| Compound | Symmetry | Theory | Result | experiment |
|---|---|---|---|---|
| AlTi4N3 | P63/mmc | optB86b-vdW | unit-cell parameter a 2.977 Å; cell length c 23.363 Å | a = 2.988, c = 23.372 Å (413 MAX phase) |
| K3GdF6 | P21/c | HSE06+D3 | unit-cell parameter a 6.291 Å; unit cell dimension b 6.568 Å; cell length c 10.796 Å; β 124.04 ° | a = 6.376, b = 6.592 Å (single crystal, single-crystal X-ray diffraction, on the paper's own axes) |
| monoclinic NiWO4 | - | r2SCAN+U | unit-cell parameter a 4.611 Å; unit cell dimension b 5.674 Å; cell length c 4.918 Å; β 89.97 ° | a = 4.599, b = 5.661, c = 4.907 Å (powder, on the paper's own axes) |
| KLuW2O8 | C2/c | rVV10 | unit-cell parameter a 10.767 Å; unit cell dimension b 10.341 Å; cell length c 7.564 Å; β 130.94 ° | a = 10.576, b = 10.214, c = 7.487 Å (single crystal, single-crystal X-ray diffraction, on the paper's own axes) |
| Nd3Ni13B2 | P6/mmm | r2SCANh | unit-cell parameter a 5.018 Å; cell length c 10.780 Å | a = 5.023 Å (298 K) |
| CsCl-type TiRu | - | B3LYP | unit-cell parameter a 3.086 Å | a = 3.06 Å (CsCl type) |
| α-GaTe | - | HSE06 hybrid DFT | unit-cell parameter a 18.745 Å; unit cell dimension b 4.110 Å; cell length c 11.027 Å; β 109.32 ° | a = 17.404, b = 4.077, c = 10.456 Å (on the paper's own axes) |
| tetragonal V5Si3 | - | r2SCAN+D4 | unit-cell parameter a 9.328 Å; cell length c 4.683 Å | a = 9.431, c = 4.756 Å (tetragonal) |
| TaCl3 | C2/m | r2SCAN0 | unit-cell parameter a 6.193 Å; unit cell dimension b 9.841 Å; cell length c 6.646 Å; β 105.65 ° | - |
| tolbachite (CuCl2) | C2/m | optB86b-vdW | unit-cell parameter a 6.883 Å; unit cell dimension b 3.296 Å; cell length c 6.638 Å; β 120.87 ° | a = 6.799, b = 3.294, c = 6.772 Å (monoclinic layered, 2.55 K, neutron powder diffraction, on the paper's own axes) |
| MnSiO3 clinopyroxene | - | HSEsol | unit-cell parameter a 9.474 Å; unit cell dimension b 9.237 Å; cell length c 5.321 Å; β 102.46 ° | - |
| La3Si2 | P4/mbm | PBE+D3 | unit-cell parameter a 7.834 Å; cell length c 4.369 Å | a = 7.87, c = 4.5 Å |